With HSE, we obtain for CsBF4 (Pnma, orthorhombic) a lattice constant a of 9.779 Å, a lattice constant b of 5.905 Å, a lattice constant c of 7.777 Å, a density of 3.249 g/cm³, a mean distance to the nearest neighbour of 1.688 Å and a shortest distance between two atoms of 1.392 Å. Experiment gives it a = 9.675, b = 5.885, c = 7.647 Å (diffraction, on the paper's own axes) and a density of 3.305 g/cm³ (barite type).